First-principles data

Cs2NaCaCl5 (space group Cmc21, no. 36)
functional: r²SCAN+rVV10
volume: 31.4 Å³/atom

BaAuSb (space group I41md, no. 109)
functional: r²SCAN+rVV10
volume: 30.7 Å³/atom
experimental value: BaAuSb (P63/mmc): volume 30.26 Å³/atom (293 K, diffraction)

Na2PdPtO4 (space group P2/m, no. 10)
functional: DFT (r2SCAN)
volume: 12.0 Å³/atom

KEuS2 (space group R-3m, no. 166)
functional: r²SCAN+rVV10
volume: 26.9 Å³/atom
experimental value: volume 26.45 Å³/atom (302 K, diffraction)

SrMg2In9 (space group P4/mmm, no. 123)
functional: DFT (r2SCAN)
volume: 25.6 Å³/atom

CaIr2Si2 (space group I4/mmm)
functional: DFT (r2SCAN)
volume: 16.7 Å³/atom

LiZr2Cd5 (space group I4/mmm, no. 139)
functional: DFT (r2SCAN)
volume: 20.4 Å³/atom

MgCoSn3 (space group C2/m)
functional: DFT (r2SCAN)
volume: 21.7 Å³/atom

CuHPO4 (space group R-3, no. 148)
functional: DFT (r2SCAN)
volume: 11.8 Å³/atom
experimental value: volume 11.81 Å³/atom (183 K, diffraction)

Li3Mn3CrO8 (space group C2/m, no. 12)
functional: r²SCAN+U
volume: 9.5 Å³/atom

C6H8MnN10O2 (space group Aea2)
functional: r²SCAN+rVV10
volume: 9.4 Å³/atom
experimental value: volume 9.71 Å³/atom (113 K, diffraction)

K2Zn(SO4)2·6H2O (space group P21/c)
functional: DFT (r2SCAN)
volume: 10.4 Å³/atom
experimental value: volume 10.62 Å³/atom (diffraction)